First-principles data

When Pt10Zn6B in Imm2 (spin polarization neglected) is calculated with r2SCAN, the computed band-gap energy is 0.00 eV.
We ran HSE06 on VFeBi in F-43m and found that its computed band-gap energy is 0.00 eV.
In experiments on Bi2O3 (P21/c), the optical gap is 2.79 eV (at an unstated temperature, by diffuse reflectance, on a powder of microrods). When HP-Bi2O3 in P31c is calculated with HSE06, the computed band-gap energy is 2.73 eV.
When Sr7Cu16SnO24 in Pmm2 is calculated with r²SCANh, the computed band-gap energy is 1.88 eV.
We ran HSEsol on MgSn3O7 in Cc and found that its computed band-gap energy is 3.13 eV.
When CaCoB2 in Pnma is calculated with r2SCAN, the computed band-gap energy is 0.00 eV.
When Co3Pt4 in R-3m is calculated with r2SCAN, the computed band-gap energy is 0.00 eV.
We ran r²SCAN+rVV10 on Cs2Au in P-3m1 and found that its computed band-gap energy is 0.00 eV.
Measurements on SrNb2O6 (P21/c) find a band gap of 4.18 eV (powder, UV-vis diffuse reflectance absorption edge). When SrNb2O6 in Pbcn is calculated with HSEsol, the computed band-gap energy is 5.41 eV.
We ran HSE06 on Mg2Ti3Se8 in P2_13 and found that its computed band-gap energy is 1.18 eV.
We ran r2SCAN on K2Si2O5 in P21/c and found that its computed band-gap energy is 5.00 eV.
We ran HSE06 on BaWO4-II and found that its computed band-gap energy is 5.31 eV.